Computed values

Li10Co(AsO4)4 (Pm, No. 6) / r²SCAN+U / highest magnetic moment on any atom: 2.52 μ_B / saturation magnetisation μ_0M_s: 0.00 T / energy gain of the FM state over the most stable alternative spin configuration: -2 meV per magnetic atom
SiB4CP4 (Cm, No. 8), (20-3) facet / r²SCAN+rVV10 (remark: may be polar) / surface energy σ: 2.55 J m-2
Rb2CuFeF6 (Fm-3m, No. 225) / r²SCAN+U / calculated E_gap: 0.58 eV
LiAlTe2 (P-4m2) / r²SCAN+rVV10 / formation energy from the elements: -0.80 eV per atom
hexagonal dysprosium oxide, (01-11) facet / r2SCAN / surface energy σ: 1.08 J m-2
TbSnGe (Cmcm, No. 63), (010) facet / r2SCAN (remark: on the Tb side of (010), next to Ge and Tb) / ΔE‡_diss(H2*, r²SCAN): 0.72 eV / DFT-r2SCAN reaction barrier for H2 dissociation starting from the free molecule and clean surface: 0.56 eV / E_ads(dissociated H2, adjacent fragments, r2SCAN): 0.52 eV / r2SCAN TS energy for H2 dissociation relative to the gas-phase molecule and clean surface: 0.56 eV
CuSe2O6 (Cc) / r²SCAN+U+rVV10 / calculated direct band gap: 2.41 eV
K2Sn2O3 (C2/m, No. 12) / r2SCAN / atomic volume: 21.0 Å³ per atom; vs measured: K2Sn2O3 (R-3m): volume 21.28 Å³/atom (diffraction)
CsTi9C6O6 (C2/m) / r2SCAN / shear modulus μ: 50 GPa / modulus of elasticity: 129 GPa
Na2Bi2Ti3O10 (Pc, No. 7) / r²SCAN+rVV10 / electron band mass: 1.54 mₑ
MgGa2Te2Se2 (P-3m1, No. 164) / r²SCAN+rVV10 / calculated E_gap: 1.50 eV
ThRu3 (Pmma) / r2SCAN / calculated E_gap: 0.00 eV